Calculated properties

Calculations on KCu$_{3}$S$_{2}$ (P$\bar{3}$m1) with HSE06 hybrid DFT yield a theoretical band gap of 2.35 eV. When KCu3S2 (C2/m) is measured, the band gap is 1.46 eV (powder, UV-vis absorption).
Calculations on Na$_{4}$GeTe$_{4}$ (P$\bar{4}$2$_{1}$c) with HSE06 hybrid DFT yield a theoretical band gap of 1.28 eV.
Calculations on TaSiTe (P4/nmm) with r2SCAN meta-GGA yield a theoretical band gap of 0.00 eV.
Calculations on CsInBr$_{3}$ (P2$_{1}$/c) with HSE06+D3 yield a theoretical band gap of 1.44 eV.